Computed values

RuCaO4 [I4_1/a], -0.5% biaxial strain in the (001) plane by HSE06 hybrid DFT (remark: without LO-TO splitting) -> highest zone-center phonon frequency 877 cm-1
Cd2HgBeS4 [Pmm2] by HSE06 hybrid DFT (remark: without LO-TO splitting) -> highest zone-center phonon frequency 522 cm-1
Ga2CoNb [P4/mmm], on the lattice of VCoGa2 by HSE06 hybrid DFT (remark: without LO-TO splitting) -> highest zone-center phonon frequency 304 cm-1
GaPt5P [P4/mmm], -4.5% uniaxial strain along [110], other dimensions held by HSE06 hybrid DFT (remark: without LO-TO splitting) -> highest zone-center phonon frequency 402 cm-1
B1 InN, +6.75% shear strain between [110] and [001] by DFT (PBEsol) (remark: without LO-TO splitting) -> highest zone-center phonon frequency 274 cm-1; vs observed: InN (F-43m): highest zone-centre phonon 457 cm⁻¹ (film, Raman scattering)
RhAlCl6 [C2] by SevenNet-0+D3(BJ) (machine-learned potential) (remark: without LO-TO splitting) -> highest zone-center phonon frequency 316 cm-1
ZnCuIr2 [C2/m] by DFT-LDA (remark: without LO-TO splitting) -> highest zone-center phonon frequency 264 cm-1
Ca3SeC3 [Cmmm], +0.5% uniaxial strain along [010] by PET-MAD-S 1.6+D3(BJ) (machine-learned potential) (remark: without LO-TO splitting) -> highest zone-center phonon frequency 1692 cm-1